Computed values

Within r2SCAN, CaAl2TiO6 [C2/c] (remark: has imaginary modes; without LO-TO splitting) is found to have a highest zone-center phonon frequency of 857 cm-1.
Within r²SCAN+rVV10, brannerite-type magnesium metavanadate (remark: without LO-TO splitting) is found to have a highest zone-center phonon frequency of 1042 cm-1. Experiment gives it a highest zone-centre phonon of 925 cm⁻¹ (powder, Raman).
Rb2AgInCl6 double perovskite [Fm-3m] was studied in r²SCAN+rVV10 (remark: has imaginary modes; without LO-TO splitting), where its highest zone-center phonon frequency equals 306 cm-1.
SrAlH5 [Pbcm] was studied in r2SCAN (remark: without LO-TO splitting), where its highest zone-center phonon frequency equals 1799 cm-1.
BaMo2F8 [Immm] was studied in r²SCAN+U (remark: without LO-TO splitting), where its highest zone-center phonon frequency equals 531 cm-1.
BiMgIO6 [P312] was studied in r2SCAN (remark: without LO-TO splitting), where its highest zone-center phonon frequency equals 704 cm-1.
CaFe2PN [Cmcm] was studied in r2SCAN (remark: without LO-TO splitting), where its highest zone-center phonon frequency equals 765 cm-1.
LaMoO5 [P21/c] was studied in r2SCAN (remark: has imaginary modes; without LO-TO splitting), where its highest zone-center phonon frequency equals 968 cm-1.
Bi2SiO5 (bismuth metasilicate) [C2/c] was studied in r2SCAN (remark: without LO-TO splitting), where its highest zone-center phonon frequency equals 941 cm-1.
Within r2SCAN, ErBi2O4Cl [P4/mmm] (remark: without LO-TO splitting) is found to have a highest zone-center phonon frequency of 559 cm-1.
Al2Si4O10(O2) [P-1] was studied in r²SCAN+rVV10 (remark: without LO-TO splitting), where its highest zone-center phonon frequency equals 1126 cm-1.
Within r2SCAN, NiPdGe [P4/nmm] (remark: without LO-TO splitting) is found to have a highest zone-center phonon frequency of 291 cm-1.
Within r2SCAN, BiTa7O19 [P-6c2] (remark: without LO-TO splitting) is found to have a highest zone-center phonon frequency of 992 cm-1.
Within r2SCAN, Zn2Sc2O5 [R3m] (remark: without LO-TO splitting) is found to have a highest zone-center phonon frequency of 690 cm-1.
Within r2SCAN, ZrMnSi [Pnma] (remark: without LO-TO splitting) is found to have a highest zone-center phonon frequency of 379 cm-1.
LiSr3Be3(BO3)3F4 [R3m] was studied in r2SCAN (remark: without LO-TO splitting), where its highest zone-center phonon frequency equals 1343 cm-1.
Sr2YAlTe5 [Cmc21] was studied in r²SCAN+rVV10 (remark: without LO-TO splitting), where its highest zone-center phonon frequency equals 363 cm-1.
NiCoP2O7 (nickel cobalt pyrophosphate) [C2] was studied in r²SCAN+U (remark: without LO-TO splitting), where its highest zone-center phonon frequency equals 1147 cm-1.
MoSi2-type FeAl2 [I4/mmm] was studied in r2SCAN (remark: without LO-TO splitting), where its highest zone-center phonon frequency equals 471 cm-1.
Zr5Ga4 [P63/mcm] was studied in r2SCAN (remark: has imaginary modes; without LO-TO splitting), where its highest zone-center phonon frequency equals 253 cm-1.
Within r²SCAN+rVV10, Ge3Te2Se [Pmmn] (remark: has imaginary modes; without LO-TO splitting) is found to have a highest zone-center phonon frequency of 174 cm-1.
(NH4)3Fe(PO3F)2F2 [P21/m] was studied in r²SCAN+U+rVV10 (remark: has imaginary modes; without LO-TO splitting), where its highest zone-center phonon frequency equals 3544 cm-1.
YScCF2 [P3m1] was studied in r2SCAN (remark: without LO-TO splitting), where its highest zone-center phonon frequency equals 585 cm-1.
Within r2SCAN, CaPtF5 [C2/c] (remark: without LO-TO splitting) is found to have a highest zone-center phonon frequency of 607 cm-1.